{"formula": "La2Rh2In", "sg": "P4/mbm", "xc": "r2SCAN", "volume [Å³/atom]": 23.4}
{"formula": "triclinic Al1 Ga1 O5 Si1", "sg": "#2", "xc": "r2SCAN", "volume [Å³/atom]": 9.6}
{"formula": "tetragonal B1 Cu1 Mg2 Ni5", "sg": "#123", "xc": "r2SCAN", "volume [Å³/atom]": 11.3}
{"formula": "cubic caesium tin bromide", "xc": "r²SCAN+rVV10", "volume [Å³/atom]": 38.5}
{"formula": "tetragonal YOF", "sg": "P4/nmm", "xc": "r2SCAN", "volume [Å³/atom]": 13.3, "experimental value": "YOF (R-3m): volume = 13.10 Å³/atom (diffraction)"}
{"formula": "beta-dizinc pyrophosphate", "sg": "#12", "xc": "r2SCAN", "volume [Å³/atom]": 10.8, "experimental value": "Zn2P2O7 (C2/c): volume = 11.02 Å³/atom (350 K, diffraction)"}
{"formula": "orthorhombic Ga2 Ni1 Sm1", "sg": "#65", "xc": "r2SCAN", "volume [Å³/atom]": 18.4}
{"formula": "Ruddlesden-Popper SrSm₂Al₂O₇", "xc": "r2SCAN", "volume [Å³/atom]": 11.4}
{"formula": "rhombohedral Al3 Hf2 Rh1", "sg": "#166", "xc": "r²SCAN+rVV10", "volume [Å³/atom]": 16.5}
{"formula": "monoclinic Al2 Ge1 O6 Sr1", "sg": "#4", "xc": "r2SCAN", "volume [Å³/atom]": 18.2}
{"formula": "Dy5Pd2In", "sg": "P212121", "xc": "r2SCAN", "volume [Å³/atom]": 25.8}
{"formula": "cubic ordered K₀.₅Na₀.₅MgH₃", "sg": "#225", "xc": "r2SCAN", "volume [Å³/atom]": 11.9}
{"formula": "monoclinic O4 Sb1 Tl3", "sg": "#13", "xc": "r²SCAN+rVV10", "volume [Å³/atom]": 18.1}
{"formula": "rhombohedral Al4 Be7 Co1", "sg": "#166", "xc": "r2SCAN", "volume [Å³/atom]": 10.2}
{"formula": "PbCdF4", "sg": "I41/amd", "xc": "r2SCAN", "volume [Å³/atom]": 15.0}
{"formula": "tetragonal YOBr (yttrium oxide bromide)", "sg": "#129", "xc": "rev-vdW-DF2", "volume [Å³/atom]": 20.5}
{"formula": "orthorhombic ThNF (thorium nitride fluoride)", "sg": "#62", "xc": "r2SCAN", "volume [Å³/atom]": 15.0}
{"formula": "La4Pb", "sg": "I4/m", "xc": "r²SCAN+rVV10", "volume [Å³/atom]": 32.9}
{"formula": "orthorhombic Ag1 Ba1 Pd1 Sr1", "sg": "#59", "xc": "r2SCAN", "volume [Å³/atom]": 31.8}
{"formula": "KNaTiO3", "sg": "C2/c", "xc": "r2SCAN", "volume [Å³/atom]": 14.2}
{"formula": "Pd2CuAg5", "sg": "I4mm", "xc": "r2SCAN", "volume [Å³/atom]": 15.9}
{"formula": "tetragonal Br1 Se2 Tl5", "sg": "#140", "xc": "r²SCAN+rVV10", "volume [Å³/atom]": 30.0}
{"formula": "monoclinic Al2 Mg3 O6", "sg": "#12", "xc": "r2SCAN", "volume [Å³/atom]": 9.2}
{"formula": "tetragonal As2 Ce1 Cu1", "sg": "#129", "xc": "r²SCAN+rVV10", "volume [Å³/atom]": 19.4}